Computed values

Q: What does r²SCAN give for Mo2VC2 in R-3m?
A: The shear modulus is 127 GPa, the Young's modulus is 332 GPa, the Poisson ratio is 0.31, the density is 8.04 g/cm³, the hydrostatic bulk modulus is 293 GPa and the universal anisotropy index is 0.74.

Task: estimate the r²SCAN result for filled beta-Mn-type Pd2Mo3N.
Answer: shear modulus 131 GPa, Young's modulus 342 GPa, Poisson ratio 0.30, density 10.8 g/cm³, hydrostatic bulk modulus 287 GPa and universal anisotropy index 0.02
Measurements on it find a bulk modulus of 333 GPa (cubic, 300 K, high-pressure powder XRD in diamond-anvil cell).

Q: What does r²SCAN give for Y3Ni2Ga9 in Immm?
A: The shear modulus is 64.1 GPa, the Young's modulus is 157 GPa, the Poisson ratio is 0.22, the density is 6.91 g/cm³, the hydrostatic bulk modulus is 93.1 GPa and the universal anisotropy index is 0.25.

Task: estimate the r²SCAN result for BiSc4P2 in Cmcm.
Answer: shear modulus 45.4 GPa, Young's modulus 115 GPa, Poisson ratio 0.27, density 4.90 g/cm³, hydrostatic bulk modulus 82.9 GPa and universal anisotropy index 0.53